First-principles data

Cu2CdHfS4 (P-42m); r2SCAN; average volume per atom: 22.4 Å^3/atom
Zn6As3Br2Cl (Pbam), (021) surface; r2SCAN+rVV10; specific surface energy: 0.41 J m⁻²
CuMg4O5 (P-1); r2SCAN+U; magnetic moment per atom: 0.00 Bohr magnetons per atom
W$_4$SiB$_4$ (Immm, no. 71); r2SCAN; formation energy from the elements: -0.24 eV per atom
Ba2ZnWO6 (P-3m1); r2SCAN+rVV10; density: 7.56 g/cm3; energy above the convex hull of competing phases: 21 meV per atom; cohesive energy: 5.90 eV per atom
GdSc$_{23}$Te$_{12}$S$_{24}$ (Pmm2, no. 25); r2SCAN+rVV10 (remark: the magnetic order is undecided); largest atom-resolved magnetic moment: 6.95 μB; μ_0M_s: 0.05 T; E(lowest non-FM order) − E(FM): 0.0 meV per magnetic atom
Mo$_3$Be$_2$ (P4/mbm, no. 127), slab: large; RPBE (remark: +2.37 eV and +2.35 eV on other faces); RPBE adsorption energy of C relative to that of O: 2.73 eV
TiSi$_7$As$_8$S$_8$ (P1, no. 1); rev-vdW-DF2; magnetic moment per atom: 0.00 Bohr magnetons per atom
MgAl2P2S (Pmn21); HSEsol; formation energy from the elements: -0.96 eV per atom
Li$_2$Ba$_2$Mg$_2$Al$_2$GeSiN$_8$ (P1, no. 1); an estimate of Ce³⁺'s light (PBEsol ΔSCF and a learned potential's force constants); estimated ΔE$_{Stokes}$(Ce³⁺): 0.19 eV; estimated FWHM of each of the two Ce³⁺ emission bands at room temperature: 187 meV
Sr$_{16}$Bi$_7$PdPtSc$_7$O$_{48}$(010) surface (P-1, no. 2); r2SCAN (remark: may be polar); specific surface energy: 1.30 J m⁻²
hexagonal MnFeP (P-62m, no. 189); r2SCAN; density: 6.83 g/cm3; energy above the convex hull of competing phases: -74 meV per atom; cohesive energy: 4.30 eV per atom; density of states at the Fermi energy: 0.26 per eV per atom